We ran r²SCAN on the (10-10) surface of ScTaN2 (space group P63/mmc) and found that its surface energy is 2.4 J/m². When InMgDy (space group P$\bar{6}$2m) is calculated with r²SCAN, the bulk modulus is 59 GPa. We ran r²SCAN on KClO4 (space group Pnma) and found that its formation energy is -0.7 eV per atom. In experiments on it, the formation enthalpy is -432.8 kJ/mol (298.15 K, evaluated thermochemical table). When BiAu$_2$Ca$_2$ (space group P4/mbm) is calculated with r2SCAN+rVV10, the magnetic moment is 0.0 μB per atom. When Gd2B4O9 (space group P-1) is calculated with r²SCAN (remark: the magnetic order is undecided), the magnetic moment is 0.0 μB per atom. We ran r²SCAN on a (31$\bar{1}$)-oriented surface of NbRbOI$_4$ (space group C2) and found that its surface energy is 0.1 J/m². We ran optB86b-vdW on Ge$_2$Te$_3$ (space group P$\bar{3}$1m) and found that its density is 5.97 g/cm³, its energy above competing phases is 48 meV/atom and its states at Fermi level is 0.43 per eV per atom. We ran r²SCAN on Nb$_4$TaB$_6$ (space group Amm2) and found that its formation energy is -0.8 eV per atom. When the (001) surface of Sr16SnSi7O32 (space group P1) is calculated with r²SCAN, the surface energy is 0.9 J/m². When Tm2Mo2C3 (space group C2/m) is calculated with r²SCAN (remark: 4f moments left out), the magnetic moment is 0.0 μB per atom. When a (100)-oriented surface of Pt$_4$CsGe$_4$ (space group I4/m) is calculated with r²SCAN, the surface energy is 0.7 J/m². We ran the study of adsorption in HSE06+D4 (starting from r2SCAN's structures) on a (010)-oriented surface of In$_5$Pt$_3$Y$_2$ (space group Cmc2$_1$) (remark: on one of two sides that nearly tie) and found that its adsorption energy of CO by HSE06+D4 is -1.45 eV. When the (110) surface of LiFe6Ga6 (space group Immm) is calculated with r²SCAN, the surface energy is 1.8 J/m². We ran r²SCAN on ThSb (space group Fm$\bar{3}$m) and found that its volume is 32 Å³ per atom. In experiments on it, the volume is 31.52 Å³/atom (diffraction). When PtGe$_{64}$ (space group R$\bar{3}$m) is calculated with GGA-PBEsol, the magnetic moment is 0.0 μB per atom. When Ac2MnO5 (space group Pnma) is calculated with r2SCAN+rVV10, the largest atomic moment is 2.40 μB, the magnetisation is 0.00 T and the lead of parallel spins over the best other order is -13 meV per magnetic atom.